Calculated properties

- ZrTi4Nb3N8 in R3m, at 10 GPa: DFT (LDA) atomic volume 9.6 Å^3/atom
- CuAl in R-3m, #166: DFT-PBE atomic volume 13.8 Å^3/atom; vs expt.: CuAl (C2/m): volume = 14.03 Å³/atom (diffraction)
- Pd2Si in P63/mmc, #194: DFT-PBE density of states N(E) averaged over approximately EF ± 0.2 eV 0.441 states/eV per atom
- Zr in Fm-3m, #225: DFT-PBEsol atomic volume 22.7 Å^3/atom; vs expt.: Zr (Im-3m): volume = 23.72 Å³/atom (diffraction)
- TiSiC2 in R3m, #160: DFT-PBE (remark: without LO-TO splitting) maximum zone-center phonon frequency (no LO-TO splitting) 739 cm-1
- ordered Ga0.4Al0.6P0.4As0.6 in R3m, #160, [1-100] axis strained uniaxially by +1%: DFT (LDA) directionally averaged hole effective mass (harmonic mean) 0.204 m_0
- GeSi2 in P-3m1, #164: DFT-PBEsol atomic volume 20.9 Å^3/atom
- SnGaScMgN4 in Pm, #6, (100) in-plane biaxial strain of +3.6%: GW (G0W0 from PBE) theoretical electronic band gap 1.74 eV
- Zr2ScKO6 in Pmm2, #25: DFT-PBEsol theoretical electronic band gap 3.58 eV
- B11 CuTi: DFT-PBEsol density of states N(E) averaged over approximately EF ± 0.2 eV 0.602 states/eV per atom, mean Fermi speed 3.928 10⁵ m/s, m.p. 1208 K; vs expt.: melting point = 1258 K
- wurtzite AlN, lattice parameters set to GaN values: PET-MAD-S 1.6 (machine-learned potential) B0 144 GPa; vs expt.: unstrained AlN (wurtzite, P63mc): bulk modulus = 210 GPa (derived from measured elastic constants)
- CsCl-type AlIr, uniaxial [111] strain of -3%, laterally clamped: DFT (LDA) E(ε) − E(0) 18.56 meV atom⁻¹, uniaxial stress (tension positive) -15.65 GPa
- AuMg3 in P63/mmc, #194, (0001) in-plane biaxial strain of +0.8%: r2SCAN+D3(BJ) theoretical electronic band gap 0.00 eV
- TaOBrI, sheet: DFT-PBEsol electron affinity 4.20 eV
- NiLaBN in P4/nmm, #129: DFT-PBEsol atomic volume 12.6 Å^3/atom; vs expt.: volume = 13.29 Å³/atom (diffraction)
- ReTaS4, freestanding sheet: DFT-PBE average nearest-neighbour interatomic distance 2.411 Å, vertical height h between the lowest and highest atoms 3.187 Å, unit-cell edge length a 3.213 Å, lattice constant b 5.562 Å, ⟨d⟩ from the Ta site to its 6 NNs 2.457 Å